First-principles data

Q: What does r2SCAN+rVV10 give for Cu3CsS4 [P6/mmm, #191]?
A: The volumetric mass density is 3.90 g cm⁻³, the energy relative to competing phases is 126 meV per atom, the E_coh per atom is 3.61 eV/atom and the DOS at EF is 0.68 per eV per atom.

Task: estimate the r²SCAN result for ThMnCuGe2 [P4/nmm].
Answer: formation energy per atom -0.5 eV/atom

Task: estimate the GGA-PBE result for WNbSi [Pnma, #62].
Answer: formation energy per atom -0.4 eV/atom

Task: estimate the r2SCAN+rVV10 result for MoBe2ZnN4 [Pmn2_1, #31].
Answer: cell volume per atom 10 Å³/atom

Task: estimate the r2SCAN+rVV10 result for NiCoFe2Se8 [P2/m].
Answer: magnetic moment per atom 0.2 μ_B/atom

Task: estimate the r²SCAN result for Si7O2N7H3 [P1].
Answer: calculated band gap 5.8 eV

In experiments on ZnFe2O4 (franklinite, Fd-3m), the formation enthalpy is -1188.1 kJ/mol (298.15 K).
Task: estimate the r2SCAN+U result for ZnFe2O4 (ZFO) [I-42d, #122].
Answer: formation energy per atom -1.6 eV/atom

Q: What does HSE06 give for MgAl2H8 (magnesium tetrahydroaluminate) [P-3m1, #164]?
A: The calculated smallest direct band-gap energy Eg,dir is 6.17 eV.

Task: estimate the r²SCAN result for Ruddlesden-Popper Fe2Sr3O6 [I4/mmm, #139] (bands: r2scan).
Answer: frontier d-electron bandwidth W 5.00 eV, largest transfer integral within the frontier d-band manifold 0.506 eV and variation in orbital energy among the frontier d orbitals 2.27 eV

Task: estimate the r²SCAN result for CrSi2N4 [P6_3/mmc, #194].
Answer: cell volume per atom 10 Å³/atom

Task: estimate the r2SCAN+rVV10 result for CsTiCl3 [Cmcm].
Answer: volumetric mass density 3.52 g cm⁻³, energy relative to competing phases -49 meV per atom and E_coh per atom 4.07 eV/atom

Task: estimate the HSE06 result for Li4NBr [R-3m, #166].
Answer: calculated band gap 2.8 eV

Q: What does r²SCAN give for MgTiV2N4 [Pmma]?
A: The calculated band gap is 0.0 eV.

As measured, SbAsO3 (P21/c) has a volume of 16.22 Å³/atom (diffraction).
Task: estimate the GGA-PBE result for SbAsO3 [P2_13, #198].
Answer: cell volume per atom 25 Å³/atom

Measurements on SnO2 (P42/mnm) find a density of 7 g/cm³ (288 to 298 K) and a cohesive energy of 1381.1 kJ/mol, or 4.7714 eV per atom (enthalpy of atomisation at 298.15 K).
Q: What does r2SCAN+rVV10 give for SnO2 (stannic oxide) [Pnma, #62]?
A: The volumetric mass density is 6.51 g cm⁻³, the energy relative to competing phases is 110 meV per atom and the E_coh per atom is 4.90 eV/atom.

Task: estimate the r²SCAN result for Ni5BaSi3 [Cmcm, #63].
Answer: volumetric mass density 6.52 g cm⁻³, energy relative to competing phases -3 meV per atom, E_coh per atom 4.90 eV/atom and DOS at EF 0.46 per eV per atom